compound & symmetry & theory & remark & formation energy from the elements [eV/atom] & lab value \\
\hline
V₂FePt₃ & Cmmm & DFT (r2SCAN) & not the ground state & -0.47 & - \\
BaLiBiTe₃ & P2₁/m & DFT (r2SCAN) & - & -1.10 & - \\
Pb₂Sn₄S₃Se₃ & P2/m & r2SCAN+rVV10 & - & -0.54 & - \\
ZrIn₂ & I4₁/amd & DFT (LDA) & doubtful: it includes the strain energy of another functional's geometry & -0.38 & formation enthalpy -114.6 kJ/mol (298 K, drop solution calorimetry in liquid aluminium) \\
Ta2Ru5Co & P4/mmm & SevenNet-l3i5 (machine-learned potential) & - & -0.22 & - \\
Cr₂₃C₆ & Fm-3m & DFT (r2SCAN) & - & 0.10 & formation enthalpy -364.84 kJ/mol, or -0.13039 eV/atom \\
Ru₂IrSi₃ & P4/mmm & hybrid DFT (HSE06) & doubtful: it includes the strain energy of another functional's geometry & -0.66 & - \\
In₃GaAl₂AsP₅ & Cm & DFT (LDA) & doubtful: it includes the strain energy of another functional's geometry & -0.35 & - \\
MgLaCuP₂ & P3m1 & DFT (PBEsol) & - & -0.92 & - \\
SrPdO₃ & Cmcm & DFT (PBEsol) & - & -1.51 & - \\
Hf₃TaRh₂ & P4/mmm & r2SCAN+SOC & doubtful: it includes the strain energy of another functional's geometry & -0.61 & - \\
Hf₃Ru₂Pd & P4/mmm & BEEF-vdW & doubtful: it includes the strain energy of another functional's geometry & -0.72 & - \\